Simulation summary

With LDA, we obtain for HfSe6SnZr (P3m1) (+1% biaxial strain in the (0001) plane) (remark: doubtful: the gap is so narrow that the bands may be crossed or inverted) a theoretical band gap of 0.10 eV.
With TPSS, we obtain for RhCo6Ni (Pm) (remark: doubtful: it includes the strain energy of another functional's geometry) a formation energy of 0.05 eV per atom.
Calculations on an atomically thin sheet of HfS2Se2V with PBEsol yield a mean distance to the nearest neighbour of 2.441 Å, a height between the outermost atoms of 3.091 Å, a lattice constant a of 3.452 Å, a lattice constant b of 5.990 Å and a mean distance from the Hf site to its 6 nearest neighbours of 2.561 Å.
With PBEsol, we obtain for rock salt CTi (Fm-3m) (+2% uniaxial strain along [001], other dimensions held) (remark: without LO-TO splitting) a highest zone-center phonon frequency of 537 cm⁻¹.
With PBE+D3, we obtain for AsBaCaLuO6 (P42/mmc) (+2% biaxial strain in the (001) plane) (remark: doubtful) a hole mass (harmonic mean over directions) of 1.499 m_e.
Calculations on AgAuIn2Sn6 (C2) with revPBE yield a density of states within about 0.2 eV of the Fermi level of 0.401 states/eV per atom.
With PBEsol, we obtain for Cd3Mg3S5Se (P3m1) a hole mass (harmonic mean over directions) of 0.525 m_e, a shear modulus (Hill average) of 17.18 GPa, a Young's modulus (Hill average) of 46.90 GPa, an elastic constant C11 of 83.06 GPa and an elastic constant C12 of 50.17 GPa.
With GFN1-xTB (tight binding), we obtain for ordered Ga0.75Al0.25N (Cm) (+2% biaxial strain in the (100) plane) an energy relative to the unstrained cell of 6.544 meV/atom and a mean in-plane stress, positive in tension of 3.945 GPa.
With PET-OMat-S (machine-learned potential), we obtain for WNb3 (P4/mmm) an elastic constant C44 of 9.85 GPa, a Poisson's ratio (Hill average) of 0.450, a longitudinal speed of sound in a polycrystal of 4.539 km/s, a transverse speed of sound in a polycrystal of 1.372 km/s and an elastic Debye temperature of 178.8 K.
Calculations on BrIO6Rb2 (Cm) with LAK (remark: doubtful: it includes the strain energy of another functional's geometry) yield a formation energy of -1.01 eV per atom.
Calculations on Cd3CuO6Sn2 (P4mm) with PBEsol (remark: doubtful: it includes the strain energy of another functional's geometry) yield a formation energy of -0.82 eV per atom.
Calculations on CaAgCoAs2 (I-4m2) (-1% biaxial strain in the (001) plane) with AM05 yield a density of states within about 0.4 eV of the Fermi level of 0.747 states/eV per atom and a largest spin moment on one atom of 1.169 μB.
Calculations on CaHfO2S (P4/mmm) (at 3 GPa) with LDA yield a bulk modulus of 156 GPa.
Calculations on NiSi4Ti3 (Pm) (+1% biaxial strain in the (001) plane) with PBEsol yield a density of states within about 0.2 eV of the Fermi level of 0.490 states/eV per atom, an energy relative to the unstrained cell of 1.051 meV/atom and a mean in-plane stress, positive in tension of 1.139 GPa.
Calculations on CGeSn2 (P3m1) (+2% uniaxial strain along [0001]) with AM05 yield a volume of 22.6 Å³ per atom.
Calculations on B3NPAs (P3m1) with HSE03 yield a theoretical smallest direct gap of 0.967 eV.
With rVV10, we obtain for Li5O5Ta (C2/m) (+0.75% uniaxial strain along [100]) an energy relative to the unstrained cell of 0.173 meV/atom and a uniaxial stress, positive in tension of 1.036 GPa.
With LDA, we obtain for CoSn2 (I4/mcm) (-1.5% biaxial strain in the (001) plane) a density of states within about 0.2 eV of the Fermi level of 0.496 states/eV per atom.
Calculations on ordered Hf0.75Zr0.25O2 (P4/mmm) with MACE-MPA-0 (machine-learned potential) yield a volume of 11.0 Å³ per atom.
With MS2, we obtain for BGaSb2 (P-4m2) a volume of 22.8 Å³ per atom.
With MACE-MPA-0 (machine-learned potential), we obtain for SnPbGe2 (P-4m2) a volume of 30.3 Å³ per atom.
With PBE+SOC, we obtain for an atomically thin sheet of S2Sn (+3% biaxial strain in its plane) a theoretical smallest direct gap of 1.904 eV.
With PBEsol, we obtain for PbZrO3 (Pnma) a volume of 13.9 Å³ per atom. Measurements on PbZrO3 (Pbam) find a volume of 14.25 Å³/atom (300 K, diffraction).
Calculations on Se3SrZr (P63/mmc) with PET-OMAD-S (machine-learned potential) (remark: without LO-TO splitting) yield a highest zone-center phonon frequency of 295 cm⁻¹.
With PBEsol, we obtain for AsLi3 (P63/mmc) (remark: without LO-TO splitting) a highest zone-center phonon frequency of 464 cm⁻¹.
With SCAN, we obtain for TiMnO3 (R3c) (remark: not the ground state) a theoretical band gap of 1.11 eV.
Calculations on YAl2BN4 (Pm) with PBE0 yield a theoretical band gap of 3.80 eV.
Calculations on Bi4Cr3O12Sr (Im-3) with PBE+U yield a volume of 14.4 Å³ per atom.
Calculations on HfO3Sr (P4/mbm) with LDA yield a volume of 13.1 Å³ per atom.
With PBEsol, we obtain for an atomically thin sheet of Te2V (remark: doubtful) a density of states within about 0.2 eV of the Fermi level of 0.715 states/eV per atom and a largest spin moment on one atom of 0.524 μB.
Calculations on BN (P63/mmc) (started as NiAs type) with LDA (remark: doubtful: it includes the strain energy of another functional's geometry) yield a formation energy of 0.14 eV per atom. When BN (hexagonal, P63/mmc) is measured, the formation enthalpy is -60.2 kcal/mol (298 K, fluorine combustion calorimetry).
Calculations on NbO4Ti (I-4m2) (+1.2% biaxial strain in the (001) plane) with PBE yield a lattice constant a of 3.974 Å, a lattice constant c of 9.606 Å, a density of 4.482 g/cm³, a mean distance to the nearest neighbour of 2.018 Å, a shortest distance from O to its first shell of neighbours of 2.014 Å and a longest distance from O to its first shell of neighbours of 2.027 Å.